Computed values

Q: What does r2SCAN+rVV10 give for the Sr2Au3Ga6(10-10) surface (space group P-62m) (20.3 Å film) (remark: doubtful: it includes the strain energy of another functional's geometry)?
A: The surface energy σ is 1.03 J m-2.

Task: estimate the mBEEF result for the SrCoNi2(11-20) surface (space group R-3m) (4.0 Å film).
Answer: total magnetic moment per atom 0.84 μB/atom

Q: What does HSEsol+SOC give for the SrAuBi(11-20) surface (space group P6_3mc) (4.8 Å film)?
A: The computed band gap is 0.81 eV.

Task: estimate the r2SCAN+D3(BJ) result for a neutral Zn-on-La antisite in LaAg2Zn (space group R-3m) (32-atom cell, from the pure elements).
Answer: defect formation enthalpy ΔH_f 1.98 eV

Q: What does r2SCAN+SOC give for a neutral La interstitial in LaAg3Zn2 (space group P6/mmm) (36-atom cell) (remark: doubtful: a label or description may not fit the structure that was computed)?
A: The D(E) averaged from about 0.4 eV below to about 0.4 eV above E_F is 0.466 states/eV per atom.

Task: estimate the vdW-DF-C09 result for a neutral vacancy on the palladium sublattice (VPd) in MoPd12 (space group Im-3) (26-atom cell).
Answer: D(E) averaged from about 0.4 eV below to about 0.4 eV above E_F 1.194 states/eV per atom

Task: estimate the HISS result for MnCo2Se6 (space group C2/m).
Answer: D(E) averaged from about 0.2 eV below to about 0.2 eV above E_F 0.284 states/eV per atom and highest spin moment of any atom 3.816 μB

Q: What does GGA-PBEsol give for ScPtNiGa (space group P-6m2)?
A: The atomic volume is 15.5 Å³ per atom.

Q: What does HSE give for the TiAlV2C4(010) surface (space group C2/m) (5.9 Å film) (remark: doubtful: it includes the strain energy of another functional's geometry)?
A: The surface energy σ is 3.07 J m-2.

Q: What does vdW-DF3-opt2 give for Ca4BiTe2Br (space group I4/mmm)?
A: The computed largest spacing between adjacent energy levels near the Fermi level is 1.113 eV and the computed HOMO-LUMO gap is 1.113 eV.

Task: estimate the HISS result for the RhAsS(010) surface (space group Pca2_1) (5.8 Å film).
Answer: electron affinity (EA) 4.45 eV

Task: estimate the HSE result for a molybdenum-on-tin substitution (MoSn) in pyrite-type tin dioxide (space group Pa-3) (25% Mo).
Answer: computed HOMO-LUMO gap 1.401 eV, net magnetic moment of the simulation cell (spin only) 2 μB and highest spin moment of any atom 1.721 μB

Task: estimate the HSE result for the HfNbN2(010) surface (space group Pbcm) (10.5 Å film) (remark: doubtful: it includes the strain energy of another functional's geometry).
Answer: surface energy σ 2.12 J m-2

Q: What does LDA give for MgYAg6 (space group C2/m) (remark: doubtful: it includes the strain energy of another functional's geometry)?
A: The formation energy from the elements is -0.22 eV atom⁻¹.

Q: What does PET-MAD-S 1.6 (machine-learned potential) give for a titanium-on-indium substitution (TiIn) in Cu2TlInS4 (space group I-4) (1 in 4)?
A: The ΔE_sub is -1.54 eV.

Q: What does AM05 give for Rh4As4Te3Se (space group R3) (remark: doubtful: it includes the strain energy of another functional's geometry)?
A: The mixing energy relative to RhAsTe and RhAsSe in the P213 structure is 18.65 meV per atom.

Q: What does MACE-MPA-0 (machine-learned potential) give for neutral interstitial oxygen (O_i) in ordered Cd0.125Zn0.875O (space group P3m1) (48-atom cell, from the pure elements)?
A: The defect formation enthalpy ΔH_f is 1.21 eV.

Task: estimate the HSE03 result for the HfFeIrGa(110) surface (space group F-43m) (6.5 Å film).
Answer: highest spin moment of any atom 2.785 μB

Q: What does GGA-PBEsol give for Ba2Mg4SbAsBi2 (space group Cm)?
A: The orientationally averaged effective hole mass (harmonic average) is 0.176 m_0, the largest normal-mode wavenumber at the simulation cell's Brillouin-zone center is 262.8 cm⁻¹ and the mixing energy relative to BaMg2SbBi and BaMg2AsBi in the P3m1 structure is 3.077 meV per atom.

Task: estimate the r2SCAN+D3(BJ) result for a neutral silver-on-yttrium antisite (AgY) (next to 5 Ag and 3 Ga) in Y4Ag3Ga (space group R-3m) (32-atom cell, from the pure elements).
Answer: defect formation enthalpy ΔH_f 1.27 eV

Task: estimate the HSE result for the (010) surface of SnGeTe2 (space group Cm) (4.3 Å film).
Answer: computed band gap 0.93 eV

Q: What does r2SCAN+SOC give for a hafnium-on-lanthanum substitution (HfLa) (site 1 of 2) in La3TiPd12 (space group P4/mmm) (1 in 6)?
A: The ΔE_sub is -0.22 eV.

Q: What does HSE give for BaCu2Al3 (space group P6/mmm)?
A: The D(E) averaged from about 0.4 eV below to about 0.4 eV above E_F is 0.296 states/eV per atom.

Task: estimate the r2SCAN+SOC result for a hafnium-on-calcium substitution (HfCa) in CaY2InN (space group P4/mmm) (16.7% Hf).
Answer: D(E) averaged from about 0.4 eV below to about 0.4 eV above E_F 0.267 states/eV per atom

Q: What does r²SCAN give for Li substituting for Ni in CuAl2-type Ta2Ni (space group I4/mcm) (1 in 8)?
A: The lattice parameter a is 6.192 angstrom, the lattice parameter c is 4.847 angstrom, the avg. dopant–NN distance (10 neighbors) is 2.606 angstrom and the change in average atomic volume is 0.191 %.

Task: estimate the LDA result for h-boron nitride.
Answer: computed smallest valence-to-conduction band gap at the same k-point 4.440 eV
Experiment gives BN (hexagonal layered, P63/mmc) a smallest direct gap of 6.36 eV (film, 300 K, photocurrent excitation spectroscopy).

Q: What does r²SCAN give for Sr2Pd3P3 (space group Immm)?
A: The D(E) averaged from about 0.4 eV below to about 0.4 eV above E_F is 0.337 states/eV per atom.

Q: What does GGA-PBEsol give for a neutral vacancy on the palladium sublattice (VPd) (site 1 of 3) in Ca2Pd4ZnSb3 (space group P-4m2) (30-atom cell)?
A: The D(E) averaged from about 0.4 eV below to about 0.4 eV above E_F is 0.456 states/eV per atom.

Task: estimate the v2-sregTM result for the V5Ni(010) surface (space group Cmmm) (18.1 Å film).
Answer: D(E) averaged from about 0.2 eV below to about 0.2 eV above E_F 1.360 states/eV per atom

Q: What does GGA-PBEsol give for a neutral vacancy on the copper sublattice (VCu) in Ag8Cu (space group P-3m1) (36-atom cell, Ag-rich)?
A: The defect formation enthalpy ΔH_f is 1.10 eV.

Task: estimate the PET-MAD-S 1.6 (machine-learned potential) result for a phosphorus-on-germanium substitution (PGe) in Si7C5Ge2 (space group Imm2) (1 in 4).
Answer: ΔE_sub -1.26 eV

Q: What does HSEsol give for a neutral vacancy on the nickel sublattice (VNi) in Na2NiO2 (space group Cmc2_1) (30-atom cell)?
A: The computed HOMO-LUMO gap is 1.164 eV, the net magnetic moment of the simulation cell (spin only) is 2 μB and the highest spin moment of any atom is 0.807 μB.